compound & symmetry & case & measured & theory & cell volume per atom [Å³ per atom] \\
\hline
rock-salt VN & Fm-3m & - & volume 8.82 Å³/atom (293 K, diffraction) & PW91 & 8.8 \\
ordered Ni$_{2}$Ge$_{0.5}$Si$_{0.5}$ & P$\bar{6}$m2 & P = 5 GPa & - & PET-MAD-S 1.6 (machine-learned potential) & 10.8 \\
Li$_{2}$O & Pn$\bar{3}$m & - & Li2O (Fm-3m): volume 8.18 Å³/atom (diffraction) & GGA-PBEsol & 12.4 \\
SrFePt & Imma & uniaxial strain ∥ [100]: +1.2% & - & PET-OMat-S (machine-learned potential) & 19.6 \\
NaIO$_{2}$H$_{2}$ & Cmcm & - & - & GGA-PBEsol & 14.3 \\
SiC & R$\bar{3}$m & - & SiC (R3m): volume 10.35 Å³/atom (diffraction) & GGA-PBE & 11.1 \\
K$_{2}$AgLuCl$_{6}$ & Fm$\bar{3}$m & - & - & PBE+D3(BJ) & 28.4 \\
wurtzite InSb & - & biaxially strained by +1% in the (11$\bar{2}$0) plane & unstrained InSb (F-43m): volume 33.98 Å³/atom (diffraction) & MACE-MPA-0 (machine-learned potential) & 36.5 \\
Eu$_{2}$NdPt$_{9}$ & R$\bar{3}$m & - & - & PBE+U & 19.4 \\
Ge4S2SeTe & I-4m2 & - & - & r²SCAN & 22.1 \\
WS$_{3}$ & P6/mmm & - & - & GFN1-xTB (tight binding) & 27.6 \\
ordered Sn$_{0.125}$Si$_{0.375}$Ge$_{0.5}$ & R3m & biaxially strained by -2.25% in the (0001) plane & - & GGA-PBE & 23.0 \\
Cs$_{2}$AgGaCl$_{6}$ & P4/mmm & - & - & GGA-PBEsol & 26.4 \\
WMoO6 & P4/nmm & +1.5% biaxial strain in the (001) plane & - & GGA-PBEsol & 14.2 \\
ordered Cd$_{0.5}$Zn$_{0.5}$Se & R3m & biaxially strained by +2% in the (0001) plane & - & PET-OMAD-S+D3(BJ) (machine-learned potential) & 25.0 \\
TiNbAlC & P-3m1 & - & - & GGA-PBEsol & 14.1 \\
In$_{4}$GaAlN$_{6}$ & Cm & - & - & revPBE & 14.8 \\
Rb$_{2}$CaHfSe$_{4}$ & C2/m & uniaxial strain ∥ [100]: +3.6% & - & GGA-PBEsol & 28.9 \\
zinc-blende InP & F$\bar{4}$3m & biaxially strained by +1% in the (001) plane & unstrained InP (F-43m): volume 25.03 Å³/atom (diffraction) & PET-OMat-S (machine-learned potential) & 26.7 \\
La$_{3}$Ge$_{7}$ & Cmmm & - & - & GGA-PBEsol & 22.6 \\
LiZrIr$_{2}$ & Fm$\bar{3}$m & P = 2 GPa & - & PET-MAD-S 1.6 (machine-learned potential) & 15.1 \\
ordered Ba$_{0.5}$Sr$_{0.5}$TiO$_{3}$ & Fm$\bar{3}$m & - & - & DFT-LDA & 11.9 \\
NbAs & I4$_{1}$md & - & volume 17.39 Å³/atom (diffraction) & MS2 & 17.4 \\
TaTiRu2Rh2Co2 & Pmmm & +1.2% biaxial strain in the (001) plane & - & PET-OMAD-S (machine-learned potential) & 13.3 \\
SnSi$_{2}$Ge$_{3}$ & I$\bar{4}$m2 & biaxially strained by +1% in the (001) plane & - & GGA-PBE & 24.7 \\
In$_{6}$Mn$_{2}$PtO$_{8}$ & Fm$\bar{3}$m & - & - & PBE+U & 16.2 \\
AsSb$_{3}$Se$_{3}$Te$_{3}$ & Cm & - & - & PBE+D3(BJ) & 28.4 \\
ordered Si$_{0.5}$Ge$_{0.2}$Sn$_{0.3}$ & R3m & biaxially strained by -3% in the (0001) plane & - & GFN1-xTB (tight binding) & 24.6 \\
delta-WN & - & biaxially strained by +3% in the (0001) plane & unstrained WN (P-6m2): volume 10.23 Å³/atom (diffraction) & GGA-PBE & 10.7 \\
NbP & I4$_{1}$md & biaxially strained by -3% in the (110) plane & - & GGA-PBE & 15.2 \\
YTaO$_{4}$ & P2$_{1}$/c & - & YTaO4 (P2/c): volume 12.21 Å³/atom (diffraction) & SevenNet-0 (machine-learned potential) & 12.8 \\
Ga2NAs & P-4m2 & - & - & PET-OMat-S (machine-learned potential) & 17.1 \\